Computed values

SnGe4Pb [Imm2], at 3 gigapascals / DFT-PBEsol (remark: without LO-TO splitting) / highest phonon wavenumber at q = 0 (without LO–TO splitting) 269 cm^-1
In2PdNi [P4/mmm] / HISS (remark: without LO-TO splitting) / highest phonon wavenumber at q = 0 (without LO–TO splitting) 194 cm^-1
Na2CdZn3AlGaS8 [P1] / MACE-MPA-0 (machine-learned potential) (remark: without LO-TO splitting) / highest phonon wavenumber at q = 0 (without LO–TO splitting) 425 cm^-1
TiTaMo2O6 [R3] / DFT-PBEsol (remark: without LO-TO splitting) / highest phonon wavenumber at q = 0 (without LO–TO splitting) 616 cm^-1
VS2 [R3m], uniaxially strained by -3.6% along [1-100] / HSE06+D3(BJ) (remark: without LO-TO splitting) / highest phonon wavenumber at q = 0 (without LO–TO splitting) 493 cm^-1 [observed: unstrained VS2 (P-3m1): highest zone-centre phonon = 390 cm⁻¹ (powder, 5 K, far-infrared absorption in a CsI pellet)]
AuLi [I41/amd] / DFT-r2SCAN (remark: without LO-TO splitting) / highest phonon wavenumber at q = 0 (without LO–TO splitting) 360 cm^-1
AgAuZnSiSe4 [I-4] / HISS+SOC (remark: without LO-TO splitting) / highest phonon wavenumber at q = 0 (without LO–TO splitting) 427 cm^-1
Mg3Zn2Cu [Cmmm], same cell size and shape as Mg3Au2Cu / PET-OMat-S (machine-learned potential) (remark: without LO-TO splitting) / highest phonon wavenumber at q = 0 (without LO–TO splitting) 252 cm^-1
RuCo2Ag [P3m1], at 6 gigapascals / DFT-PBEsol (remark: without LO-TO splitting) / highest phonon wavenumber at q = 0 (without LO–TO splitting) 329 cm^-1
Sn3WS6Se2 [P3m1] / rVV10 (remark: without LO-TO splitting) / highest phonon wavenumber at q = 0 (without LO–TO splitting) 339 cm^-1
AgAuS [P21/m], under biaxial strain of +1% in the (100) plane / SevenNet-l3i5+D3(BJ) (machine-learned potential) (remark: without LO-TO splitting) / highest phonon wavenumber at q = 0 (without LO–TO splitting) 321 cm^-1
BaSr3SbBr5 [Imm2] / DFT-r2SCAN (remark: without LO-TO splitting) / highest phonon wavenumber at q = 0 (without LO–TO splitting) 148 cm^-1